Calculated properties

With LDA, we obtain for Sc5Co4Pd (P4/mmm) (remark: doubtful: it includes the strain energy of another functional's geometry) an E_form of -0.5 eV/atom.
Calculations on Ru5Pt4 (I4/mmm) with PBEsol+DMFT yield a max. long-lived d moment (PM state) of 0.133 Bohr magnetons, a largest instantaneous d-shell moment m_inst of 1.596 Bohr magnetons and a ratio of the quasiparticle effective mass to the band mass of 1.169.
Calculations on YNiAl4Sn2 (R-3m) with PET-OMat-S (machine-learned potential) (remark: without LO-TO splitting) yield a maximum zone-center phonon frequency (no LO-TO splitting) of 334 cm-1.
Calculations on CoCu2Al3 (P4/mmm) with LAK yield a total magnetic moment per atom of 0.1 μB per atom.
Calculations on V3NP (I4/mcm) with MACE-MPA-0 (machine-learned potential) yield a mean atomic volume of 12 Å^3/atom.
Calculations on a sheet of Sn2PtS6 with rSCAN yield a valence band maximum below the vacuum level of 6.7 eV.
Calculations on BaSeBr (Immm) with PET-OMAD-S (machine-learned potential) yield a shear modulus (VRH average) of 8.02 GPa, an E_VRH of 21.58 GPa, a Poisson's ratio νH in the Hill approximation of 0.346, a polycrystalline P-wave velocity of 2.707 km/s, a polycrystalline shear wave velocity of 1.314 km/s and a Debye temperature from elastic wave velocities of 134.0 K.
With HSE06, we obtain for Ca4O2TeSe (Amm2) a theoretical energy gap of 2.4 eV.
With MACE-MPA-0 (machine-learned potential), we obtain for V7Rh (I4/mmm) a mean atomic volume of 13 Å^3/atom.
With rMS-RPBEl, we obtain for Fe14CoNi (I4/mmm) ((001) plane strained biaxially by +2%) an electronic DOS in a window of about ±0.4 eV centered on the Fermi energy of 0.732 states/eV per atom, a spin polarisation near the Fermi level of -2.94 % and a largest atomic spin magnetic moment of 2.601 Bohr magnetons.
With GFN1-xTB (tight binding), we obtain for corundum-type Ti2O3 (R-3c) ([1-100] axis strained uniaxially by +3%) a mean atomic volume of 10 Å^3/atom. When unstrained Ti2O3 (R-3c) is measured, the volume is 10.53 Å³/atom (diffraction).
Calculations on Zn3S2Se (P-4m2) with HSE06 yield a mean atomic volume of 21 Å^3/atom.
Calculations on MgPbSnTe3 (P3m1) ([0001] axis strained uniaxially by -1.5%) with r2SCAN yield a mean atomic volume of 31 Å^3/atom.
With LDA+SOC, we obtain for MnS2 (P63mc) (-3.6% biaxial strain in the (0001) plane) an electronic DOS in a window of about ±0.2 eV centered on the Fermi energy of 0.607 states/eV per atom, a largest atomic spin magnetic moment of 2.363 Bohr magnetons and a maximum absolute site-resolved orbital moment m_orb of 0.002 Bohr magnetons. As measured, unstrained MnS2 (Pa-3) has an ordered moment of 5 μB (for Mn, 4.2 K).
With PBEsol, we obtain for Mn2Co3In (P-3m1) an E_form of 0.1 eV/atom.
Calculations on MnFe6Ge (P-6m2) ([11-20] axis strained uniaxially by +2.4%) with r2SCAN yield a total magnetic moment per atom of 2.4 μB per atom.
With HSE06, we obtain for Cd4PbTe5 (R-3m) (P = 1.5 GPa) (remark: doubtful) an electronic DOS in a window of about ±0.2 eV centered on the Fermi energy of 0.151 states/eV per atom.
With PBEsol, we obtain for Cs2PbCrCl6 (Fm-3m) (spin-restricted) an electronic DOS in a window of about ±0.4 eV centered on the Fermi energy of 0.872 states/eV per atom and a total energy with respect to the ferromagnetically initialized calculation of 1969 meV per Cr atom.
With PBEsol, we obtain for Pt5Pd2Zn (I4/mmm) ((100) plane strained biaxially by +2.4%) an electronic DOS in a window of about ±0.2 eV centered on the Fermi energy of 1.007 states/eV per atom, an E_strained − E_unstrained of 10.70 meV atom⁻¹ and a mean in-plane stress (negative in compression) of 4.567 GPa.
Calculations on BaSr2Ti3O9 (P4/mmm) (ε_biax = +3% in the (100) plane, all other strains zero) with MACE-MPA-0 (machine-learned potential) yield an E_strained − E_unstrained of 26.08 meV atom⁻¹ and a mean in-plane stress (negative in compression) of 10.21 GPa.
With SevenNet-l3i5 (machine-learned potential), we obtain for UCuGa (P-62m) (remark: doubtful: it relaxed to a cell whose proportions differ from the given one's by over 8%) a mean atomic volume of 17 Å^3/atom.
With MS0, we obtain for Pb3Si13 (R3m) ([0001] axis strained uniaxially by +1.5%) a theoretical energy gap of 0.0 eV.
With SevenNet-0 (machine-learned potential), we obtain for La2PbZrO6 (R3) a shear modulus (VRH average) of 31.84 GPa, an E_VRH of 85.46 GPa, a C11 of 174.3 GPa, a C12 of 107.5 GPa, a C13 of 62.70 GPa and a C33 of 85.48 GPa.
With MACE-MPA-0 (machine-learned potential), we obtain for Bi2InO4F (C2/m) ((001) plane strained biaxially by -1.6%) a mean atomic volume of 14 Å^3/atom.
Calculations on Zr2MgN (Cmcm) with MACE-MPA-0 (machine-learned potential) yield a mean atomic volume of 18 Å^3/atom.
Calculations on AgCuHgGeSe4 (Ama2) with N12 (remark: doubtful: it includes the strain energy of another functional's geometry) yield an E_form of -0.1 eV/atom.
Calculations on Fe3Ir (P63/mmc) with revTPSS yield an electronic DOS in a window of about ±0.2 eV centered on the Fermi energy of 1.218 states/eV per atom.
With rVV10, we obtain for CS14 (R-3m) (P = 2 GPa) a theoretical Eg^dir of 2.203 eV.
With HSE06+D3, we obtain for C3FN (P21/m) (at 3 GPa) a theoretical Eg^dir of 5.741 eV and a directionally averaged hole effective mass (harmonic mean) of 2.832 m_e.
With r2SCAN, we obtain for KRbNaHoF6 (P42/mmc) (remark: doubtful: it includes the strain energy of another functional's geometry) an E_form of -3.5 eV/atom.
Calculations on C14H24Sn2 (C2/m) with r2SCAN+D3(BJ) yield a mean atomic volume of 11 Å^3/atom.
With GAM, we obtain for MgLa2ZrO6 (R-3) a mean atomic volume of 14 Å^3/atom.